Within GGA-PBEsol, silicon diselenide (C222<sub>1</sub>) (remark: without LO-TO splitting) is found to have a highest-frequency Γ mode without LO–TO splitting of 450 cm-1. When SiSe2 (bulk chain structure of edge-sharing tetrahedra, Ibam) is measured, the highest zone-centre phonon is 515 cm⁻¹ (Raman).

NiW<sub>3</sub>B<sub>4</sub> (Cm) was studied in r²SCAN (remark: doubtful: the cell and its end members may not have kept one structure), where its mixing energy relative to WB and NiB in the Cmcm structure equals 66.18 meV per atom.

Within GGA-PBEsol, B19 TiPd (Pmma) (shear strain of +3.38% between the [001] and [100] directions) is found to have a density of electronic states g(E) within roughly 0.2 eV on either side of the Fermi level of 1.170 states/eV per atom, an avg. Fermi velocity v<sub>F</sub> of 2.963 10⁵ m/s, an elastic strain energy of 1.852 meV per atom and a stress in shear of 1.279 GPa.

In<sub>2</sub>Ga<sub>2</sub>BAs<sub>5</sub> (I-4m2) (+4.5% [110] uniaxial strain) was studied in DFT-LDA, where its volume equals 22.6 Å³/atom.

PdIn<sub>2</sub> (I4/mcm) was studied in SevenNet-0 (machine-learned potential), where its minimum optical phonon frequency ω<sub>min</sub> at the Γ point (imaginary modes negative) equals 51.10 cm-1.

Ti<sub>3</sub>NbIn<sub>2</sub> (P4/mmm) (pressurized to 10 GPa) was studied in PET-OMat-S (machine-learned potential), where its minimum optical phonon frequency ω<sub>min</sub> at the Γ point (imaginary modes negative) equals 95.84 cm-1.

Within MACE-MPA-0 (machine-learned potential), ScZnAsO (R-3m) is found to have an isotropic shear modulus μ (Hill approximation) of 37.55 GPa, an isotropic Young's modulus in the Voigt–Reuss–Hill (VRH) scheme of 99.42 GPa, a C<sub>11</sub> of 145.4 GPa, a C<sub>12</sub> of 80.27 GPa, a C<sub>13</sub> of 68.37 GPa and a C<sub>33</sub> of 125.8 GPa.

Within LDA (VWN), IrRhAl2 (Cmme) is found to have a density of electronic states g(E) within roughly 0.2 eV on either side of the Fermi level of 0.499 states/eV per atom.

Cd5S4Se (Cm) was studied in HSE, where its volume equals 26.1 Å³/atom.

Within GGA-PBEsol, Mg<sub>2</sub>Zn<sub>3</sub>S<sub>5</sub> (R3m) (shear strain of +2.25% between the [1-100] and [11-20] directions) (remark: without LO-TO splitting) is found to have a highest-frequency Γ mode without LO–TO splitting of 393 cm-1.

Within GFN1-xTB (tight binding), TiRu<sub>7</sub> (Fm-3m) is found to have a B<sub>0</sub> of 194 GPa.

In<sub>2</sub>Ga<sub>2</sub>AlSb<sub>5</sub> (R3m) was studied in HSE, where its enthalpy of formation equals -0.23 eV/atom.